{"compound": "Cd1 Te3 Zn2", "space_group": "No. 156", "method": "Stillinger-Weber (force field)", "cell volume per atom [Å³ per atom]": 30.1}
{"compound": "Au1 Sn2", "space_group": "No. 139", "system": "-2.4% biaxial strain parallel to (001)", "method": "DFT (PBE)", "cell volume per atom [Å³ per atom]": 24.2, "experimental value": "unstrained Au1 Sn2 (Pbca): volume 23.88 Å³/atom (diffraction)"}
{"compound": "Ga5AlN6", "space_group": "P31m", "method": "DFT (PBE)", "CBM effective mass [mₑ]": 0.19}
{"compound": "O6 Tc1 W1", "space_group": "No. 123", "system": "in the unit cell of ReTcO6", "method": "optB88-vdW", "density of electronic states g(E) within roughly 0.2 eV on either side of the Fermi level [states/eV per atom]": 0.194}
{"compound": "Co1 Nb1 S4", "system": "atomically thin sheet, uniaxial Δa/a0 = +1.5%, with a the shortest lattice vector", "method": "DFT (PBE)", "in-plane transverse strain [%]": -0.321}
{"compound": "beta-quartz germanium oxide", "method": "DFT (LDA)", "cell volume per atom [Å³ per atom]": 16.1, "experimental value": "GeO2 (P42/mnm): volume 9.26 Å³/atom (diffraction)"}
{"compound": "YLuTaNbO8", "space_group": "P2", "method": "DFT (r2SCAN)", "hole effective mass (harmonic mean over directions) [mₑ]": 1.793}
{"compound": "Ba1 O6 Pb1 Sn1 Ti1", "space_group": "No. 131", "system": "uniaxial ε_[001] = -2.4%, ε⊥ = 0", "method": "CHGNet 0.3.0 (machine-learned potential)", "E(ε) − E(0) [meV per atom]": 6.110, "uniaxial stress (+ tensile, − compressive) [GPa]": -6.356}
{"compound": "Al1 O4 Sc1 Zn1", "space_group": "No. 160", "system": "-2.4% biaxial strain parallel to (0001)", "method": "DFT (r2SCAN)", "cell volume per atom [Å³ per atom]": 10.5}
{"compound": "C2 Ta1 W1", "space_group": "No. 123", "system": "+3.6% biaxial strain parallel to (100)", "method": "DFT (PBE)", "remark": "doubtful", "E(ε) − E(0) [meV per atom]": 51.19}
{"compound": "Pb1 Se1 Te1 Zn1", "space_group": "No. 160", "method": "MACE-MPA-0 (machine-learned potential)", "E_f [eV/atom]": -0.40}
{"compound": "P4 Sn3", "space_group": "No. 176", "method": "DFT (LDA)", "cell volume per atom [Å³ per atom]": 27.8}
{"compound": "ordered In0.5Ga0.5S", "space_group": "No. 187", "method": "AM05", "remark": "doubtful: it includes the strain energy of another functional's geometry", "E_f [eV/atom]": -0.57}
{"compound": "Ge5Si3", "space_group": "R3m", "system": "+2.25% uniaxial strain along [0001], other dimensions held", "method": "GFN1-xTB (tight binding)", "calculated smallest direct gap [eV]": 0.688}
{"compound": "ordered Mg0.2Zn0.8S", "space_group": "No. 160", "system": "+1.5% biaxial strain parallel to (0001)", "method": "DFT (PBEsol)", "CBM effective mass [mₑ]": 0.18}
{"compound": "HfSiO4", "space_group": "Cmmm", "system": "+1.5% uniaxial strain along [001]", "method": "WC", "calculated electronic band gap [eV]": 1.82, "experimental value": "unstrained HfSiO4 (amorphous): band gap 6.0 eV"}
{"compound": "Bi1 Ge1 Mg1 P1", "space_group": "No. 160", "system": "at a pressure of 2 GPa", "method": "DFT (PBE)", "mean Fermi speed [10⁵ m/s]": 8.170}
{"compound": "ordered AlP0.75As0.25", "space_group": "No. 38", "system": "[010] axis strained uniaxially by -1.2%", "method": "DFT (PBEsol)", "cell volume per atom [Å³ per atom]": 20.9}
{"compound": "ordered ZnS0.5Se0.5", "space_group": "No. 160", "method": "DFT (LDA)", "CBM effective mass [mₑ]": 0.13}
{"compound": "N2 V1 W1", "space_group": "No. 25", "method": "SevenNet-l3i5 (machine-learned potential)", "Hill-averaged shear modulus GH [GPa]": 97.77, "Young's modulus (Voigt–Reuss–Hill average) [GPa]": 269.3, "ν_VRH": 0.377, "vL (polycrystal) [km s⁻¹]": 6.636, "transverse wave speed cT in a polycrystalline solid [km s⁻¹]": 2.945, "Debye temperature from elastic constants [K]": 464.3}
{"compound": "neodymium monoselenide", "space_group": "No. 225", "system": "in the unit cell of NdTe", "method": "DFT (r2SCAN)", "density of electronic states g(E) within roughly 0.2 eV on either side of the Fermi level [states/eV per atom]": 2.370, "mean Fermi speed [10⁵ m/s]": 1.068, "degree of spin polarisation around EF [%]": 88.41, "maximum local spin moment [μB]": 3.550, "experimental value": "unstrained NdSe (cubic, Fm-3m): ordered moment 1.57 μB (for Nd, 4.2 K)"}
{"compound": "Fe2 Ga1 N1", "space_group": "No. 4", "system": "+1% biaxial strain parallel to (010)", "method": "DFT (PBEsol)", "lattice parameter a [Å]": 4.405, "unit-cell parameter b [Å]": 4.612, "unit-cell parameter c [Å]": 4.433, "mass density [g/cm³]": 7.732, "mean nearest-neighbor separation [Å]": 1.940, "min. Ga–1NN distance [Å]": 2.194}
{"compound": "Ge2 Ni1 Pd1", "space_group": "No. 31", "system": "+1.8% [100]/[001] shear strain", "method": "DFT (PBEsol)", "density of electronic states g(E) within roughly 0.2 eV on either side of the Fermi level [states/eV per atom]": 0.310, "E(ε) − E(0) [meV per atom]": 1.013, "τ_shear [GPa]": 1.264}
{"compound": "Ba3 Nb4 Pb3 S16", "space_group": "No. 12", "method": "PET-OMAD-S (machine-learned potential)", "cell volume per atom [Å³ per atom]": 27.0}
{"compound": "K1 Mn1 O3 Rb2", "space_group": "No. 12", "method": "PBE+U", "lattice parameter a [Å]": 7.391, "unit-cell parameter b [Å]": 11.49, "unit-cell parameter c [Å]": 6.861, "angle between the a and c axes of the conventional cell [°]": 101.6}
{"compound": "CaCuSnO4", "space_group": "I4mm", "system": "at 3 GPa", "method": "DFT (PBEsol)", "lattice parameter a [Å]": 3.748, "unit-cell parameter c [Å]": 11.36, "mass density [g/cm³]": 5.958, "mean nearest-neighbor separation [Å]": 2.033, "min. O–1NN distance [Å]": 1.879, "maximum first-shell O–neighbour separation r_max [Å]": 2.286}
{"compound": "MnPtSb", "space_group": "F-43m", "method": "DFT (PBEsol)", "density of electronic states g(E) within roughly 0.2 eV on either side of the Fermi level [states/eV per atom]": 0.263, "mean Fermi speed [10⁵ m/s]": 7.795, "degree of spin polarisation around EF [%]": 84.74, "maximum local spin moment [μB]": 3.796, "experimental value": "ordered moment 4.02 μB (for Mn, the spin part alone, by x-ray magnetic circular dichroism)"}
{"compound": "cubic perovskite potassium cadmium fluoride", "method": "DFT (r2SCAN)", "Hill-averaged shear modulus GH [GPa]": 23.98, "Young's modulus (Voigt–Reuss–Hill average) [GPa]": 64.13, "single-crystal elastic constant C11 [GPa]": 128.8, "single-crystal elastic constant C12 [GPa]": 34.21, "single-crystal elastic constant C44 [GPa]": 14.66, "ν_VRH": 0.337}
{"compound": "Al1 Bi1 N8 Sc6", "space_group": "No. 25", "method": "revPBE", "remark": "doubtful: it includes the strain energy of another functional's geometry", "E_f [eV/atom]": -1.21}
{"compound": "In6 Se7", "space_group": "No. 11", "system": "[100] axis strained uniaxially by +2%", "method": "PET-OMAD-S (machine-learned potential)", "E(ε) − E(0) [meV per atom]": 1.402, "uniaxial stress (+ tensile, − compressive) [GPa]": 0.888}
{"compound": "La2FeAlO6", "space_group": "P4/mmm", "method": "DFT (PBE)", "density of electronic states g(E) within roughly 0.2 eV on either side of the Fermi level [states/eV per atom]": 0.277, "degree of spin polarisation around EF [%]": -56.97}
{"compound": "ordered MoSe1.25Te0.75", "space_group": "No. 156", "method": "PBE+D3(BJ)", "mass density [g/cm³]": 7.542, "mean nearest-neighbor separation [Å]": 2.594, "lattice parameter a [Å]": 3.357, "unit-cell parameter c [Å]": 26.20, "average Mo-site bond length (6 nearest neighbors) [Å]": 2.601}